Computed values

PBEsol run on Ba2AuO2Cl (#166) finished: orientationally averaged refractive index in the long-wavelength limit = 1.946, linear birefringence (e-ray index minus o-ray index) = -0.016
PET-OMAD-S (machine-learned potential) run on Ca2CdH6 (#225) finished: lowest zone-center optical phonon frequency (negative if imaginary) = -540.1 cm⁻¹
HSE06 run on Cu2HgSiS2Se2 (#42) finished: effective mass of electrons = 0.17 mₑ
HSE06 run on Cd4Pt2InAl (#187) (remark: without LO-TO splitting) finished: maximum zone-center phonon frequency (no LO-TO splitting) = 245 cm⁻¹
r2SCAN run on PbSn2ZnTe4 (#12), at the lattice parameters of CdSn2ZnTe4 (remark: without LO-TO splitting) finished: maximum zone-center phonon frequency (no LO-TO splitting) = 131 cm⁻¹
GFN1-xTB (tight binding) run on BAl3P2As2 (Pmm2) (remark: without LO-TO splitting) finished: maximum zone-center phonon frequency (no LO-TO splitting) = 564 cm⁻¹
r2SCAN run on Ga2PN (#123) finished: mean atomic volume = 13 A^3/atom
RPA@r2SCAN run on calcium trisulfide (#41) finished: heat of formation = -1.2 eV/atom
r2SCAN+rVV10 run on W2TiMoSe8 (#25) finished: electronic DOS in a window of about ±0.4 eV centered on the Fermi energy = 0.293 states/eV per atom
r2SCAN+D3(BJ) run on Lu6P3TeSe2 (#12) finished: electronic DOS in a window of about ±0.4 eV centered on the Fermi energy = 0.297 states/eV per atom
SCAN run on Sn2SiGe5 (#8) (remark: doubtful: it includes the strain energy of another functional's geometry) finished: heat of formation = 0.1 eV/atom
r2SCAN run on Rb2GeF4Br2 (#139), biaxial ε∥ = +2.25%, (100) plane finished: c-axis lattice parameter = 9.147 Å, mass density = 3.423 g/cm^3, mean nearest-neighbor separation = 2.194 Å, shortest bond length from Rb to its first coordination sphere = 2.873 Å, longest Rb–neighbour distance in the first coordination sphere = 2.900 Å, lattice strain Δd/d0 of the (100) planes = -1.118 %
DSH run on Mg3N2 (P-3m1) finished: theoretical smallest valence-to-conduction band gap at the same k-point = 3.244 eV [experiment: Mg3N2 (Ia-3): band gap = 2.8 eV]
r2SCAN+rVV10 run on MoNi3 (#194) finished: mean atomic volume = 11 A^3/atom [experiment: MoNi3 (Pmmn): volume = 11.90 Å³/atom (diffraction)]
BLYP run on osmium diantimonide (#58) finished: theoretical smallest valence-to-conduction band gap at the same k-point = 0.760 eV
r2SCAN run on Sc3Ir2Ga (#123) finished: orientationally averaged unscreened plasma frequency = 3.409 eV, c-axis unscreened plasma energy = 3.724 eV, bulk resistivity × MFP, directional mean = 21.40 10⁻¹⁶ Ω m², ρ × λ parallel to the c axis = 22.05 10⁻¹⁶ Ω m²